Relaxed structures from a DFT study of InGaZnO4 (R3m) with Pb on 6.25% of the In sites (7.7×10²⁰ cm⁻³); crystal with Ga and Zn in separate layers, periodic array of neutral dopants, at the undoped r2SCAN lattice

They can include metastable forms, forms that only their symmetry keeps from distorting, and reference structures, such as a clean host or a free molecule. Many lattices were held, and may come from another functional.

A doped cell (16 Ga, 15 In, 64 O, 1 Pb and 16 Zn atoms, net moment 0.9 μB), relaxed in r2SCAN on the undoped crystal's lattice:
112
Lattice="-6.6213 3.8228 8.5883 6.6213 3.8228 8.5883 0 7.6456 -8.5883" pbc="T T T"
O 0.001 7.651 -6.086
O 0.012 3.816 -4.114
O -1.573 6.643 -4.118
O 1.667 6.683 -4.114
O 0.004 9.559 -4.116
O 3.311 9.559 -4.115
In 0.036 7.647 -3.037
O 0.007 5.73 -1.977
O 1.675 8.608 -1.979
O -1.524 8.677 -1.926
Zn -3.311 5.712 0.035
Zn 0.008 5.73 -0.011
Zn -4.985 8.612 0.035
Zn -1.636 8.612 0.035
Zn 1.66 8.601 -0.01
Zn 4.961 8.601 -0.01
O 0.003 1.913 0.549
O -3.311 7.646 0.533
O 3.311 7.642 0.549
O -1.641 4.771 0.559
O 1.659 4.776 0.55
O 0.014 7.638 0.559
O -4.966 10.529 0.559
O -1.656 10.529 0.559
O 1.663 10.517 0.557
O 4.958 10.517 0.557
Ga 0.004 1.914 2.52
O -1.65 2.866 2.502
O 1.657 2.868 2.503
Ga -1.649 4.776 2.525
Ga 1.658 4.777 2.521
O -3.311 5.733 2.487
O 0.004 5.732 2.51
O 3.311 5.732 2.503
Ga -3.311 7.646 2.521
Ga 0.005 7.641 2.525
Ga 3.311 7.641 2.52
O -4.967 8.602 2.487
O -1.655 8.602 2.487
O 1.659 8.598 2.502
O 4.962 8.598 2.502
Ga -4.965 10.519 2.525
Ga -1.656 10.519 2.525
Ga 1.65 10.51 2.519
Ga 4.971 10.51 2.519
O -3.311 11.473 2.51
O -0.001 11.474 2.502
O 3.311 11.468 2.567
O -3.311 2.006 4.471
O -4.966 4.792 4.474
O -1.655 4.792 4.474
O 1.657 4.778 4.473
O 4.964 4.778 4.473
O -3.311 7.646 4.47
O -0.012 7.639 4.474
O 3.311 7.641 4.472
O -1.667 10.506 4.474
O 1.573 10.465 4.471
O -0.004 13.382 4.472
In 1.659 2.869 5.541
In 0.001 5.733 5.547
In 3.311 5.73 5.541
In -3.311 11.47 5.547
In -1.636 2.898 5.551
In -3.311 5.739 5.553
In -4.962 8.599 5.553
In -1.66 8.599 5.553
In 1.638 8.57 5.551
In 4.983 8.57 5.551
In -0.036 11.469 5.551
Pb 3.311 11.468 5.631
O -3.311 3.831 6.611
O 0.015 3.836 6.609
O 3.311 3.823 6.601
O -4.965 6.691 6.606
O -1.657 6.691 6.606
O 1.651 6.67 6.609
O 4.97 6.67 6.609
O -3.311 9.556 6.606
O -0.007 9.553 6.611
O -1.675 12.43 6.609
O 3.311 9.405 6.663
O 1.524 12.5 6.663
Zn -3.311 3.831 8.577
Zn 0.003 3.827 8.578
Zn 3.311 3.823 8.563
Zn 6.619 3.827 8.578
Zn -4.965 6.691 8.575
Zn -1.657 6.691 8.575
Zn 1.653 6.685 8.578
Zn 4.968 6.685 8.578
Zn -3.311 9.556 8.575
Zn -0.008 9.553 8.577
O -3.311 5.739 9.139
O -0.003 5.736 9.137
O 3.311 5.725 9.145
O -1.659 8.599 9.139
O 1.641 8.594 9.147
O -0.014 11.46 9.147
Ga -3.311 5.737 11.109
Ga -0.004 5.736 11.109
Ga 3.311 5.74 11.108
O -1.657 6.691 11.091
O 1.65 6.688 11.09
Ga -1.658 8.6 11.109
Ga 1.649 8.599 11.113
O -0.004 9.555 11.098
Ga -0.005 11.464 11.113
In -1.659 6.692 14.129
In 1.636 6.721 14.139
In -0.001 9.556 14.135
O -0.015 7.659 15.197
